Li2CoS2O8 in P2_1/c, no. 14
functional: DFT (r2SCAN)
net spin moment: 0.00 μB/atom

KSnAs in P6_3mc, no. 186, biaxial ε_∥ = -1%, (10-10) plane
functional: SCAN
reciprocal of the direction-averaged inverse hole effective mass: 0.330 m0
E_strain: 1.235 meV per atom
avg. in-plane stress (+ = tension): -0.600 GPa

InSe2 in P1, no. 1
functional: hybrid DFT (HSE06)
calculated E_gap: 1.46 eV

Mn5Pb2Al in I4/mmm, no. 139
functional: hybrid DFT (HSE06)
remark: doubtful: it relaxed to a cell whose proportions differ from the given one's by over 8%
density of electronic states g(E) within roughly 0.2 eV on either side of the Fermi level: 0.395 states/eV per atom
spin polarisation near the Fermi level: -23.99 %
G_H: 15.35 GPa
VRH-averaged elastic modulus E: 40.78 GPa
elastic modulus C11: 110.3 GPa
elastic modulus C12: 19.66 GPa

CaLuSi2 in Amm2, no. 38
functional: hybrid DFT (HSE06)
remark: without LO-TO splitting
highest optical phonon frequency at Γ: 378 1/cm

Co3CuPtNi3 in Fmmm, no. 69
functional: MACE-MPA-0 (machine-learned potential)
frequency of the lowest Γ-point optical mode (negative values denote imaginary frequencies): 88.11 1/cm

ScInGaCrO6 in R3, no. 146
functional: mBEEF
remark: doubtful: it includes the strain energy of another functional's geometry
heat of formation: -2.48 eV per atom

WTi2Si2C5 in R3m, no. 160
functional: optB88-vdW
density of electronic states g(E) within roughly 0.2 eV on either side of the Fermi level: 0.341 states/eV per atom

CaB6 in Pm-3m, no. 221
functional: r2SCAN+D3(BJ)
volume per atom: 10.0 Å3/atom
lab value: volume 10.17 Å³/atom (diffraction)

ZrAgSi2 in P4/nmm, no. 129
functional: hybrid DFT (HSE06)
density of electronic states g(E) within roughly 0.2 eV on either side of the Fermi level: 0.400 states/eV per atom
G_H: 77.27 GPa
VRH-averaged elastic modulus E: 192.8 GPa
elastic modulus C11: 221.0 GPa
elastic modulus C12: 115.4 GPa
elastic modulus C13: 77.89 GPa

LiAgScAlS4 in I-4, no. 82, fixed LiAgAlGaS4 cell
functional: DFT (r2SCAN)
elastic modulus C33: 66.63 GPa
elastic modulus C44: 17.73 GPa
Poisson's ratio ν_H in the Hill approximation: 0.409
longitudinal sound speed in the polycrystalline material: 5.096 km/s
transverse acoustic velocity v_T in polycrystalline form: 1.998 km/s
Debye temperature Θ_D from the average sound velocity: 245.7 K

BeZnSeTe in Pmm2, no. 25, biaxial ε_∥ = -2%, (010) plane
functional: DFT (PBEsol)
remark: doubtful
average high-frequency dielectric constant: 7.669
long-wavelength refractive index n_∞ averaged over polarisation directions: 2.769